DFT results

Cs$_{2}$TiO$_{3}$ (Cmce, orthorhombic); HSE; computed energy band gap 5.60 eV
MgBeS2 (Pca21); DD-r2SCANH; computed energy band gap 5.48 eV
K4Tl8La4SeS11 (Pm); DD-RSH-CAM with spin-orbit coupling; computed energy band gap 2.33 eV
TlAlGeSiO$_{6}$ (I4$_{1}$/a, tetragonal); HSE; computed energy band gap 5.84 eV
Gd$_{2}$Y$_{2}$O$_{4}$TeF$_{2}$ (P2$_{1}$/c, monoclinic); r²SCAN; computed energy band gap 1.83 eV
BaPdAs$_{2}$O$_{7}$ (C2/m, monoclinic); HSE; computed energy band gap 3.31 eV
Ge$_{3}$P$_{4}$ (I$\bar{4}$2m, tetragonal); DD-RSH-CAM with spin-orbit coupling; computed energy band gap 0.48 eV
TlYO3 (P63cm); HSE; computed energy band gap 2.28 eV
BiCd$_{2}$BF$_{4}$ (I$\bar{4}$, tetragonal); evGW0; computed energy band gap 2.01 eV
MgAl$_{2}$SiN$_{4}$ (I$\bar{4}$2m, tetragonal); HSE; computed energy band gap 4.48 eV
Sc$_{2}$H$_{2}$S (P$\bar{3}$m1, trigonal); r²SCAN; computed energy band gap 0.00 eV
CuMgHg$_{2}$GaTe$_{5}$ (C222$_{1}$, orthorhombic); HSE; computed energy band gap 1.06 eV
CsRb$_{2}$Hf$_{3}$Ge$_{3}$TaO$_{16}$ (Cm, monoclinic); r2SCANh; computed energy band gap 5.37 eV
InAlF$_{4}$ (Cc, monoclinic); an optimally tuned hybrid with spin-orbit coupling; computed energy band gap 4.07 eV
ZnGaSnAs$_{3}$ (C222$_{1}$, orthorhombic); HSE; computed energy band gap 0.78 eV
MgAl$_{2}$Si$_{4}$C$_{6}$ (P$\bar{3}$m1, trigonal); DD-r2SCANH; computed energy band gap 3.21 eV
HfTa$_{4}$As$_{5}$ (R3m, rhombohedral); r2SCAN+rVV10; computed energy band gap 0.00 eV
Y3Zn2N4 (R-3m); r²SCAN; computed energy band gap 0.00 eV
Cs$_{2}$S$_{2}$O$_{5}$ (P2$_{1}$/m, monoclinic); HSE; computed energy band gap 4.67 eV
Zr-umbite (K$_{2}$ZrSi$_{3}$O$_{9}$·H$_{2}$O); r²SCAN; computed energy band gap 5.73 eV
K5AlO4 (Pbca); HSE; computed energy band gap 3.94 eV
SrLaZrTaO4N2 (P21); HSE; computed energy band gap 3.15 eV
RuN3F2 (C2/m); DD-r2SCANH with spin-orbit coupling; computed energy band gap 4.01 eV
cristobalite-type BPO4 (I-4); evGW0; computed energy band gap 11.71 eV
TiW3O8 (P63mc); r2SCANh; computed energy band gap 1.55 eV
Y3InN (Pm-3m); r²SCAN; computed energy band gap 0.00 eV
BaSnGeSbAs (Pm); HSE; computed energy band gap 0.29 eV
HfOCl$_{2}$ (Immm, orthorhombic); HSE; computed energy band gap 3.85 eV
TaAlSi (Cmcm, orthorhombic); r²SCAN; computed energy band gap 0.00 eV
wolframite-type ScNbO4 (P2/c); DD-r2SCANH with spin-orbit coupling; computed energy band gap 5.79 eV [expt.: band gap 4.8 eV (monoclinic wolframite-type, powder, UV-vis diffuse reflectance)]
SrAgP (P63/mmc); DD-RSH-CAM with spin-orbit coupling; computed energy band gap 0.91 eV
NaGeB$_{6}$ (Cmce, orthorhombic); r²SCAN; computed energy band gap 2.56 eV